Simulation summary

GGA-PBEsol gives TiO2-II (space group Pbcn, orthorhombic) (+1.6% uniaxial strain parallel to [001]) a longest O bond length in the first coordination shell of 2.075 Å and an average lateral strain of -0.514 %.
rVV10 gives VHf (space group P-6m2, hexagonal) (keeping the TiV lattice) a near-Fermi-level density of states (DOS, window half-width ≈ 0.2 eV) of 1.558 states/eV per atom and a Fermi-surface average of v_F of 2.606 10⁵ m/s.
HSE03 gives Ca3BN3 (space group P4/mmm, tetragonal) a calculated direct band gap of 1.140 eV.
PET-OMat-S (machine-learned potential) predicts that h-MgO ((11-20) in-plane biaxial strain of -2.4%) has a volume of 11.2 Å³ per atom. As measured, unstrained MgO (Fm-3m) has a volume of 9.34 Å³/atom (296 K, diffraction).